In experiments on Hg3AsSe4I (P63mc), the optical gap is 2.13 eV (taken as an indirect gap, at an unstated temperature, from a Tauc plot of absorption, on a single crystal). HSE06@PBE predicts that a 2D form of Hg3AsSe4I (space group P63mc) (2-layer) has a computed band gap Eg of 2.05 eV.